Computed values

MgPt2Al in #4; PET-OMat-S (machine-learned potential); mean atomic volume 16 Å³ per atom
PtPdSe2S2 in #14; PET-MAD-S 1.6 (machine-learned potential) (remark: doubtful: it relaxed to a cell whose proportions differ from the given one's by over 8%); mean atomic volume 23 Å³ per atom
1T-HfSe2 in P-3m1; PET-OMat-S+D3(BJ) (machine-learned potential); mean atomic volume 24 Å³ per atom
ScInN2 in #166; DFT (PBE); mean atomic volume 12 Å³ per atom
ordoñezite (zinc antimonate); PET-OMAD-S (machine-learned potential); mean atomic volume 11 Å³ per atom [lab value: volume 11.19 Å³/atom (diffraction)]
KAgO2 in #14; DFT (PBE); mean atomic volume 16 Å³ per atom
BaNi2P2 in #139; vdW-DF-C09; mean atomic volume 18 Å³ per atom
Na4ZnCdS4 in #23; DFT (PBEsol); mean atomic volume 22 Å³ per atom
GeTiO4 in #65; rigid-ion Morse (force field); mean atomic volume 10 Å³ per atom
HgMg3S2Te2 in #156; DFT (PBEsol); mean atomic volume 28 Å³ per atom
InS (indium(II) sulfide) in #12; PET-OMAD-S+D3(BJ) (machine-learned potential); mean atomic volume 21 Å³ per atom [lab value: InS (Pnnm): volume 23.29 Å³/atom (diffraction)]
TaV2C3 in #190; PET-OMat-S (machine-learned potential); mean atomic volume 10 Å³ per atom
Eu3Zn6As5P in #157; MACE-MPA-0 (machine-learned potential); mean atomic volume 22 Å³ per atom
In2GaAl2AsSb4 in #5; PET-OMAD-S (machine-learned potential); mean atomic volume 30 Å³ per atom
Ga4SbAs3 in #215; GFN1-xTB (tight binding); mean atomic volume 25 Å³ per atom
TaAl in R-3m; EAM (force field) (remark: doubtful: it relaxed to a cell whose proportions differ from the given one's by over 8%); mean atomic volume 18 Å³ per atom